Computed values

Compound; Space group; Case; observed; Functional; Result
Cu2ZnSiS4; Pc; -1.2% biaxial strain in the (100) plane; unstrained Cu2ZnSiS4 (Pmn21): volume 18.26 Å³/atom (296 K, diffraction); DFT-r2SCAN; volume per atom 17.7 Å³/atom
A15 SnTa3; -; -1.2% biaxial strain in the (001) plane; -; vdW-DF3-opt1; "electronic DOS in a window of about ±0.2 eV centered on the Fermi energy 1.181 states/eV per atom; strain-induced change in total energy 4.636 meV per atom; mean biaxial stress (tension positive) -3.925 GPa"
wurtzite-stannite Cu2MgSiS4; -; -; band gap 3.2 eV (powder, UV/Vis/NIR diffuse reflectance); DD-r2SCANH; calculated VBM–CBM gap 3.33 eV
ordered TlCd0.5Zn0.5F3; P4/mmm; at 4 GPa; -; DFT-r2SCAN; volume per atom 14.9 Å³/atom
trivanadium silicide; P4/mmm; -; V3Si (A15, Pm-3n): density 5.71 g/cm³; DFT-r2SCAN; "density 5.782 g/cc; average nearest-neighbor distance 2.566 Å; a 3.104 Å; lattice constant c 5.391 Å; mean distance d_avg of the 14 nearest atoms from the Si site 2.732 Å"
ScAlN2; P-4m2; at 4 GPa; -; DFT-r2SCAN; "a 3.236 Å; lattice constant c 4.631 Å; density 3.422 g/cc; average nearest-neighbor distance 1.954 Å; shortest Sc nearest-neighbour distance 2.069 Å; d_max from Sc to its first coordination shell 2.069 Å"
Li4OI2; I4/mmm; -; -; SevenNet-0 (machine-learned potential); E_form -1.52 eV atom⁻¹
NbSbP2O10; P4mm; +1.6% biaxial strain in the (001) plane; -; DFT-r2SCAN; "a 6.544 Å; lattice constant c 3.906 Å; density 4.334 g/cc; average nearest-neighbor distance 1.631 Å; shortest Nb nearest-neighbour distance 1.782 Å; d_max from Nb to its first coordination shell 2.125 Å"